Simulation summary

Q: What does HISS give for Au5Pd (P4/mmm)?
A: The volume per atom is 17 Å³ per atom.

Q: What does DFT-r2SCAN give for rutile germanium(IV) oxide (uniaxially strained by +1% along [100], zero transverse strain)?
A: The E$_{strain}$ is 0.617 meV per atom and the uniaxial stress (+ tensile, − compressive) is 3.285 GPa.

Task: estimate the SevenNet-0 (machine-learned potential) result for CdPb4S4Se (R3m) (+2.25% uniaxial strain along [11-20]).
Answer: E$_{strain}$ 1.553 meV per atom and uniaxial stress (+ tensile, − compressive) 0.839 GPa

Q: What does SevenNet-0 (machine-learned potential) give for Ta$_2$Ru$_4$NiRh (P4/mmm) (remark: without LO-TO splitting)?
A: The maximum zone-center phonon frequency (no LO-TO splitting) is 201 cm-1.

Task: estimate the DFT-r2SCAN result for C14 TiCr$_2$ (P6$_3$/mmc).
Answer: volume per atom 13 Å³ per atom
In experiments on TiCr2 (P63/mmc), the volume is 14.05 Å³/atom (diffraction).

Q: What does HSE06+D3 give for CH5NSe2 (Pc) (at 4 GPa)?
A: The volume per atom is 12 Å³ per atom.

Q: What does DFT (LDA) give for FeNi2Al3 (P4/mmm)?
A: The average DOS within approximately ±0.4 eV of the Fermi level is 0.576 states/eV per atom.

Q: What does DFT-r2SCAN give for AlB2-type yttrium disilicide (uniaxially strained by +2% along [0001], zero transverse strain)?
A: The mean distance to the closest neighbouring atom is 2.607 Å, the min. Y–1NN distance is 3.110 Å and the distance from Y to its farthest first-shell neighbor is 3.110 Å.

Task: estimate the DFT-PBEsol result for K$_4$LiCuAsP (Cm) (remark: doubtful).
Answer: orientationally averaged effective hole mass (harmonic average) 1.988 m_0

Q: What does MACE-MPA-0 (machine-learned potential) give for Be$_2$Zn$_3$SSe$_4$ (R3m)?
A: The volume per atom is 21 Å³ per atom.

Q: What does OFR2 give for CrAl (Pm$\bar{3}$m) (remark: not the ground state)?
A: The magnetic moment is 1.3 μB/atom.

Q: What does DFT-r2SCAN give for ordered Na$_{0.5}$Li$_{0.5}$TaO$_3$ (R3) (R3 ordering, 23% unlike pairs)?
A: The formation energy is -2.7 eV atom⁻¹.

Task: estimate the rev-vdW-DF2 result for ZrVS$_2$Se$_2$ (P$\bar{3}$m1) ((0001) in-plane biaxial strain of +2%, no out-of-plane cell relaxation).
Answer: spin polarisation near the Fermi level 71.63 %, maximum local spin moment 1.175 μB, E$_{strain}$ 6.647 meV per atom and mean in-plane stress (negative in compression) 2.584 GPa

Q: What does DFT-r2SCAN give for tetragonal Mo2B (I4/mcm) (+3% biaxial strain in the (100) plane)?
A: The average DOS within approximately ±0.2 eV of the Fermi level is 0.617 states/eV per atom, the E$_{strain}$ is 34.83 meV per atom and the mean in-plane stress (negative in compression) is 14.90 GPa.

Task: estimate the DFT-PBEsol result for ordered In$_{0.4}$Al$_{0.2}$Ga$_{0.4}$P$_{0.8}$As$_{0.2}$ (Cm) (-1.2% axial strain in the [100] direction).
Answer: orientationally averaged effective hole mass (harmonic average) 0.321 m_0, E$_{strain}$ 1.234 meV per atom and uniaxial stress (+ tensile, − compressive) -1.410 GPa

Task: estimate the DFT-PBEsol result for CaTiCl6 (R-3).
Answer: lowest q = 0 optical phonon frequency ν$_{opt}$ (minus sign if imaginary) 82.06 cm-1, threshold energy for strong absorption (10 per micrometer) 2.230 eV, reflectivity at 589 nm 24.35 %, refractive index n (λ = 589 nm) 2.942, optical extinction coefficient at a wavelength of 589 nm 0.123 and refractive index n (λ = 193 nm) 1.884